- Pt2Ni5 (C2/m): HSE06 computed bandgap energy 0.00 eV
- Ti4Nb2CN5 (C2/m, #12): PET-OMAD-S (machine-learned potential) Hill shear modulus 155.7 GPa, E_VRH 389.3 GPa, isotropic Poisson ratio (VRH) 0.251, v_L (polycrystal) 8.504 km/s, speed of sound (shear waves, polycrystal) 4.905 km/s, θ_D from the mean sound velocity 757.0 K
- Sc5MoN6 (C2/m): PBEsol θ_D from the mean sound velocity 856.8 K
- Ti3Ga (Pmmn, #59), (100) face, 4.6 Å film: HSE06 (remark: doubtful: it includes the strain energy of another functional's geometry) surface energy per unit area 2.14 J m-2
- La4Sc (I4/mmm, #139), (110) face, 5.1 Å film: PBEsol surface energy per unit area 0.89 J m-2
- InGa6As6Sb (Cm, #8), neutral Ga vacancy (V_Ga) (site 3 of 6), 42-atom cell: HSE06 computed energy separation between the highest filled and lowest empty states 0.000 eV
- Y2Pt4Al3Ge (P-4m2): r2SCAN length of lattice vector a 4.160 Å, lattice parameter c 10.49 Å
- HfTiTaPd (P4mm, #99): mBEEF (remark: doubtful: it includes the strain energy of another functional's geometry) E_f -0.36 eV atom⁻¹
- Bi2SbTe (R-3m, #166): rev-vdW-DF2 computed bandgap energy 0.00 eV
- Zn2PN3 (Cm), Te substituting for Zn, 1 in 12: AM05 computed widest gap in the density of states around E_F 1.516 eV, computed energy separation between the highest filled and lowest empty states 1.516 eV; vs measured: undoped Zn2PN3 (Cmc21): band gap = 4.2 eV (powder, N K-edge X-ray emission and absorption spectroscopy)
- Ba2Ag2Al2Ga3Sn (C2, #5): SevenNet-l3i5 (machine-learned potential) speed of sound (shear waves, polycrystal) 1.553 km/s, θ_D from the mean sound velocity 178.9 K
- Ta4AlB10 (P6/mmm): LDA electronic DOS in a window of about ±0.4 eV centered on the Fermi energy 0.259 states/eV per atom